First-principles data

monoclinic C14H11ClN2O4S in P2_1, #4 was studied in r2SCAN+rVV10, where its theoretical least direct gap equals 3.62 eV.

orthorhombic Ni3Co3Nb2 in Pmmm, #47 was studied in r²SCAN, where its nearest neighbours (Nb–Co) equals 2.52 Å, its nearest neighbours (Co–Ni) equals 2.53 Å and its nearest neighbours (Ni–Ni) equals 2.54 Å.

trigonal LaCaRbCl6 in P-31c, #163 was studied in r2SCAN+rVV10, where its field gradient Vzz (Rb) equals 0.78 ×10²¹ V/m², its field gradient's asymmetry (Rb) equals 0.00, its quadrupole coupling size (Rb) equals 2.53 MHz, its highest NQR line (Rb) equals 1.26 MHz, its field gradient Vzz (Ca) equals 0.151 ×10²¹ V/m² and its field gradient's asymmetry (Ca) equals 0.00.

Within r2SCAN+rVV10, monoclinic DyLa2Cs3Te6 in C2/m, #12 is found to have a volume of 41.5 Å³ per atom.

orthorhombic Ga3Fe2Mn in Cmmm, #65 was studied in r²SCAN, where its formation energy equals -0.15 eV per atom.

Within r²SCAN, orthorhombic CuPd6Mg5 in Immm, #71 is found to have an interband ε2 (3 eV) of 7.1 and an interband ε2 (5 eV) of 4.5.

rhombohedral Pt7SrBa2B2 in R-3m, #166 was studied in r²SCAN, where its unscreened plasma energy of free electrons equals 2.91 eV, its least unscreened plasma energy over polarisations equals 2.16 eV, its lowest plasmon equals 23.40 eV, its plasmonic quality −ε1/ε2 at 633 nm equals 0.18, its sunlight absorbed by an opaque piece equals 44 % and its daylight through a 10 nm film equals 30 %.

orthorhombic TaMnO5 in Pnma, #62 was studied in r2SCAN+U, where its electron density of states mass equals 4.4 m_e, its effective density of conduction states at 300 K equals 2.3e+20 per cm³, its distance to the next conduction band of its spin equals 0.04 eV, its hole mass equals 4.5 m_e, its hole density of states mass equals 5.8 m_e and its effective density of valence states at 300 K equals 3.5e+20 per cm³.

hexagonal NiY2Si3 in P6/mmm, #191 was studied in r²SCAN, where its volume equals 18.4 Å³ per atom.

monoclinic Pu2AcK3S6 in C2/m, #12 was studied in r2SCAN+rVV10, where its hole mass (at 2° from a) equals 4.0 m_e, its hole mass (along b) equals 12 m_e and its hole mass (at 2° from the normal to the ab plane) equals 42 m_e.

Within r2SCAN+rVV10, monoclinic Ca4Se3Cl2 in C2/m, #12 is found to have a volume of 27.6 Å³ per atom.

Within r2SCAN shifted to the HSE06 gap, hexagonal KCdCO3F in P-6c2, #188 is found to have a refractive index at long wavelengths of 1.58, an electronic permittivity of 2.51, a refractive index at 589 nm of 1.60, a birefringence at long wavelengths of 0.113, a birefringence at 589 nm of 0.119 and a Abbe number of 58.

Within r²SCAN, rhombohedral AmLi7O6 in R3, #146 is found to have an electrons per atom (filled shells, Am 6d) of 1.6, a band centre from the valence band top (filled shells, Am 6d) of -3.30 eV, an electrons per atom (filled shells, Am 5f) of 5.8, a band centre from the valence band top (filled shells, Am 5f) of -1.19 eV, an electrons per atom (filled shells, O 2p) of 5.1 and a band centre from the valence band top (filled shells, O 2p) of -2.26 eV.

Within r²SCAN, La2Pt2Au in P4/mbm is found to have a unscreened plasma energy of free electrons of 3.73 eV, a least unscreened plasma energy over polarisations of 3.60 eV, a lowest plasmon of 11.09 eV, a plasmonic quality −ε1/ε2 at 633 nm of 0.15, a sunlight absorbed by an opaque piece of 44 % and a daylight through a 10 nm film of 38 %.

monoclinic Ti2Pr6O6S7 in P2_1/m, #11 was studied in r²SCAN, where its volume equals 18.7 Å³ per atom. In experiments on Ti2Pr6O6S7 (P21/m), the volume is 18.28 Å³/atom (153 K, diffraction).

Within r²SCAN, the 193Ir Mössbauer effect in tetragonal Ir2MgGe2 in P4/nmm, #129 is found to have a mean isomer shift against Ir metal of 0.20 mm/s.

Within r²SCAN, tetragonal Ir3Ni in I4/mmm, #139 is found to have a shear modulus of 175 GPa, a Young's modulus of 446 GPa, a Poisson ratio of 0.27, a density of 19.6 g/cm³, a hydrostatic bulk modulus of 329 GPa and a universal anisotropy index of 0.31.

orthorhombic In16Pt7Dy2 in Cmmm, #65 was studied in r²SCAN, where its electrons per atom (filled shells, In 5p) equals 2.0 and its band centre from the Fermi level (filled shells, In 5p) equals -3.52 eV.

Within r²SCAN, monoclinic RuPrSi2 in P2_1/m, #11 is found to have an elastic constant (C11) of 244 GPa, an elastic constant (C12) of 106 GPa, an elastic constant (C13) of 71.5 GPa, an elastic constant (C22) of 177 GPa, an elastic constant (C23) of 84.1 GPa and an elastic constant (C33) of 243 GPa.

Within r²SCAN, Ca2CuZn2As3 in P63/mmc is found to have an electron mass (in the ab plane) of 0.12 m_e and an electron mass (along c) of 15 m_e.

orthorhombic Al3Cu2Ba in Cmcm, #63 was studied in r²SCAN, where its electrons per atom (filled shells, Ba 5p) equals 5.9, its band centre from the Fermi level (filled shells, Ba 5p) equals -13.81 eV, its electrons per atom (filled shells, Cu 3d) equals 9.7, its band centre from the Fermi level (filled shells, Cu 3d) equals -3.72 eV, its electrons per atom (filled shells, Al 3p) equals 2.7 and its band centre from the Fermi level (filled shells, Al 3p) equals -3.01 eV.

Within r²SCAN, cubic AlMg6O8 in Fm-3m, #225 is found to have a net magnetic moment of 0.07 μB per atom.

Within r²SCAN, tetragonal Sn2Ni9Sc in P4/mmm, #123 is found to have a formation energy of -0.21 eV per atom.

Within r²SCAN, monoclinic CoNiSe4 in P2_1/c, #14 is found to have a states at the Fermi level of 0.23 per eV per atom.